Computed values

rhombohedral Br6 Li2 Te1 in R-3 / HSE06+D3 / largest normal-mode wavenumber at the simulation cell's Brillouin-zone center: 269.7 cm-1
RbTaF6 in Fm-3m, +1% uniaxial strain along [001] / r2SCAN+D3(BJ)-ATM (remark: without LO-TO splitting) / highest phonon wavenumber at q = 0 (without LO–TO splitting): 694 cm-1
tetragonal Ag2 Au1 Zr1 in I4/mmm / MACE-MPA-0 (machine-learned potential) / G_VRH: 31.62 GPa / modulus of elasticity (Hill average): 86.85 GPa / elastic stiffness coefficient c11: 140.9 GPa / elastic stiffness coefficient c12: 99.82 GPa / elastic stiffness coefficient c13: 102.5 GPa / elastic stiffness coefficient c33: 135.2 GPa
tetragonal S2 Ta3 in I4/mmm, with the lattice vectors of V3S2 / HSE12s / mean density of states in a window of roughly ±0.2 eV centred on EF: 0.382 states/eV per atom
triclinic Bi4 Mg1 O8 in P-1 / HSE06 / lattice parameter a: 6.275 Å / b lattice parameter: 6.246 Å / lattice parameter c: 6.481 Å / calculated density: 8.269 g/cc / average nearest-neighbor distance ⟨dNN⟩: 2.135 Å / shortest O–neighbor distance in the first coordination shell: 2.074 Å
ε-triiron nitride / optB88-vdW / mean density of states in a window of roughly ±0.2 eV centred on EF: 0.939 states/eV per atom / spin polarisation near the Fermi level: -32.92 % / largest on-site spin moment: 1.888 μ_B [expt.: ordered moment = 2 μB (powder, for Fe, SQUID magnetometry)]
tetragonal CdGa2Te4 (cadmium gallium telluride) in P-42m / r2SCAN / cell volume per atom: 32.8 A^3/atom [expt.: CdGa2Te4 (I-4): volume = 31.32 Å³/atom (diffraction)]
wolframite-type scandium tantalate, under uniaxial strain of -2% in the [100] direction / r2SCAN+D3(BJ) / lowest ω_opt(Γ) (< 0 if imaginary): 117.1 cm-1 / mean high-frequency relative permittivity: 4.666 / n_avg (long-wavelength limit, mean over directions): 2.160
V2Ir3 in I4/mmm / AM05 / heat of formation: -0.20 eV/atom
zinc aluminate spinel in Fd-3m, under uniaxial strain of -1.5% in the [110] direction / LDA / strain energy Es: 2.068 meV per atom / uniaxial stress (tension positive): -4.576 GPa
K2TlInI4 in P2/m / HSE06 / theoretical VBM–CBM gap: 3.34 eV
orthorhombic Be1 S2 Se2 Zn3 in Amm2 / PET-OMat-S (machine-learned potential) / cell volume per atom: 20.3 A^3/atom
tetragonal Li1 Na1 O4 Si1 Sr1 in I-4 / HSE06 / CBM effective mass: 0.45 mₑ
monoclinic ordered Ge0.2Si0.8C in Cm / HISS+SOC / mean density of states in a window of roughly ±0.2 eV centred on EF: 0.087 states/eV per atom
rhombohedral LiAlS2 (lithium aluminum disulfide) in R-3m / B1WC / theoretical smallest valence-to-conduction band gap at the same k-point: 3.467 eV
hexagonal N2 O1 Sn1 Ti4 in P-6m2 / r2SCAN / mean density of states in a window of roughly ±0.2 eV centred on EF: 0.524 states/eV per atom